First-principles data

[DFT (PBE)] MgZn2O3 (Immm): ΔE_f = -1.9 eV/atom
[hybrid DFT (HSE06)] Hg2ZnTeS2 (Imm2), (100) surface, 6.4 Å film: computed lowest direct bandgap = 2.073 eV
[DFT (r2SCAN)] face-centered cubic platinum, (001) surface, 15.9 Å thin film: E_vac − E_F = 5.8 eV; vs expt.: Pt (Fm-3m): work function = 5.36 eV (average over surfaces)
[DFT (PBE)] eta-AuSn₄ (Ccce, no. 68): length of lattice vector a = 6.666 angstrom, cell length b = 11.97 angstrom, c-axis length = 6.556 angstrom, crystallographic density D_x = 8.526 g/cc, avg. NN distance r_NN = 2.905 angstrom, minimum interatomic distance = 2.905 angstrom; vs expt.: a = 6.516 Å (298 K, Bond X-ray diffractometry, on the paper's own axes); AuSn4 (η, PtSn4 type, Aea2): density = 9.2 g/cm³
[DFT (PBEsol)] Y₂TaNbO₈ (C2, no. 5), neutral missing Y atom (VY) (site 2 of 2), 24-atom host supercell (remark: doubtful: the moment doesn't fit the electron count, so bands are partly filled on this k-mesh): total spin moment m_s of the cell = 1.639 μB, maximum local spin moment = 0.185 μB
[revPBE] body-centered tetragonal indium: density of states within about 0.4 eV of the Fermi energy = 0.461 states/eV per atom
[PBE0@PBE] ordered Ge₀.₅Si₀.₅O₂ (Cmmm, no. 65), (010) surface, 12.3 Å thin film: computed VBM–CBM gap = 5.0 eV
[DFT (r2SCAN)] ordered Mg₀.₅Zn₀.₅O (P-4m2, no. 115): B_0 = 137 GPa
[DFT (r2SCAN)] TiVTe₄, Sb dopant on a Te site (Sb(Te)) (next to 1 Ti and 2 V) in a sheet, 1-in-24 replacement: density of states within about 0.4 eV of the Fermi energy = 0.466 states/eV per atom, spin polarization ratio near the Fermi energy = 37.99 %, maximum local spin moment = 1.628 μB
[DFT (PBE)] TiTaC₂ (R-3m, no. 166) (remark: doubtful: it includes the strain energy of another functional's geometry): ΔE_f = -0.8 eV/atom
[DFT (PBE)] Ru, (10-10) film, about 12 Å thick: density of states within about 0.2 eV of the Fermi energy = 1.218 states/eV per atom
[DFT (PBEsol)] BaTaO₃ (Pm-3m, no. 221), neutral missing Ba atom (VBa), supercell size: 35 atoms, reference: pure elements: E_form = 1.9 eV
[DFT (PBE)] WMo6 (C2/m), (001) surface, 5.2 Å film: surface energy σ = 3.1 J m-2
[DFT (PBEsol)] ScIn₂Al₃N₆ (P31m, no. 157): effective mass of electrons = 0.30 m_e
[DFT-LDA] Pb₃CdSn₂Se₆ (Cmmm, no. 65): density of states within about 0.4 eV of the Fermi energy = 0.085 states/eV per atom
[revPBE] lithium metatitanate (C2/c, no. 15), (010) surface, 4.3 Å thin film: electron affinity (EA) = 3.5 eV
[DFT (PBE)] alpha-magnesium bismuthide (P-3m1, no. 164): ΔE_f = -0.2 eV/atom; vs expt.: formation enthalpy = -155 kJ/mol, or -0.321 eV/atom (La2O3 type (D5_2), 298 K)
[LDA (VWN)] 3R-MoSSe (R3m), sheet, 3 layers: computed lowest direct bandgap = 0.649 eV
[DFT (PBEsol)] Na₂Zn₂S₃ (P2₁/c, no. 14): minimum interatomic distance = 2.304 angstrom
[GLLB-SC] SrCd₂P₂, (0001)-cut slab, ~15 Å thick, indexed on the ordered crystal's axes, outermost Cd replaced by Zn: computed lowest direct bandgap = 1.107 eV
[PET-OMAD-S (machine-learned potential)] PdPtTe₂ (P-3m1, no. 164), (11-20) surface, 8.4 Å thin film: surface energy σ = 0.6 J m-2
[DFT (PBEsol)] In3Al2GaN6 (P31m) (remark: doubtful): mean electronic dielectric constant ε_∞ = 6.722, zero-frequency electronic refractive index (directional average) = 2.593
[DFT-LDA] In₂GaAlO₆ (P-6m2, no. 187), Zn dopant on an Al site (ZnAl), 1-in-4 replacement: total spin moment m_s of the cell = 1 μB, maximum local spin moment = 0.117 μB
[DFT (PBEsol)] CdAl2S4 (C2): cell volume per atom = 22 Å³/atom; vs expt.: CdAl2S4 (I-4): volume = 22.82 Å³/atom (diffraction)